DFT results

Si₀.₂₅Ge₀.₆₈₇₅Sn₀.₀₆₂₅/Si₀.₈₁₂₅Ge₀.₁₈₇₅ heterojunction grown on Si₀.₇₅Ge₀.₂₅(001) | HSE06 + SOC | band offset CBM(second layer) − CBM(first layer) -0.235 eV | band offset VBM(first layer) − VBM(second layer) 0.732 eV | computed bandgap of the first layer 0.510 eV | computed bandgap of the second layer 1.01 eV
Immm CsO(011) on Pm-3m CsPbF3(100) | r²SCAN+rVV10 with HSE06 band edges | band offset VBM(film) − VBM(substrate) 1.20 eV | band offset CBM(film) − CBM(substrate) 1.67 eV
ScPO₄ (100)/WSe₂ (0001) interface | r²SCAN+rVV10 | work of interfacial separation 0.333 J m⁻² | shortest film–substrate distance 3.09 Å | interface dipole Δ 0.156 eV
KH (100)/Cu₃NbS₄ (100) interface | r²SCAN+rVV10 | shortest film–substrate distance 1.53 Å
Ba₅As₃Br (space group P6₃/mcm) | r²SCAN+rVV10 | energy released on reaction with solid magnesium 0.03 eV per Mg atom | mass of Mg taken up in step 1 relative to initial sample mass 46.6 %
film of Sb (0001) on HgF₂ (111), lattice match 3 | r²SCAN+rVV10 with HSE06 band edges (remark: this method failed a lab check: a barrier's change between two metals on one substrate) | electron barrier height -0.266 eV | hole barrier height 2.75 eV
Hf₆PtSb₂(112̄0) (space group P6̄2m) | r²SCAN | surface formation energy 1.77 J m⁻²
Re₂₀Zn₃Al₇ (space group Cmmm) | r²SCAN | formation enthalpy -0.18 eV atom⁻¹
orthorhombic SrZrO₃ (001)/GdScO₃ (001) interface | r²SCAN+rVV10 | work of interfacial separation 3.17 J m⁻² | shortest film–substrate distance 2.07 Å
ZnS (space group Pbam) | r²SCAN | volume per atom 19.8 Å^3/atom; vs experiment: ZnS (8-layer polytype, P63mc): volume = 19.71 Å³/atom (diffraction)
RbTmO₂ (101̄4)/orthorhombic CsPbBr₃ (010) interface | r²SCAN+rVV10 | work of interfacial separation 0.645 J m⁻² | shortest film–substrate distance 2.24 Å | interface dipole Δ -1.84 eV
CaWO₄ (112)/LuNbO₄ (010) interface | r²SCAN+rVV10 | work of interfacial separation 0.969 J m⁻² | shortest film–substrate distance 2.28 Å | interface dipole Δ -0.0938 eV
ErOsIr (space group Imma) | r²SCAN (remark: 4f moments left out) | net magnetic moment μ 0.00 μ_B/atom
V₃B₂ (201)/SnO₂ (100) interface | r²SCAN+rVV10 | shortest film–substrate distance 1.41 Å | interface dipole Δ -1.35 eV
SrCu₂O₂ (100)/hexagonal MoS₂ (0001) interface | r²SCAN+rVV10 | work of interfacial separation 0.676 J m⁻² | shortest film–substrate distance 2.20 Å | interface dipole Δ -0.660 eV
WSe₂ (0001)/ScAl₃N₄ (010) [wurtzite (11-20)] interface | r²SCAN+rVV10 | work of interfacial separation 0.423 J m⁻² | shortest film–substrate distance 3.13 Å | interface dipole Δ 0.0917 eV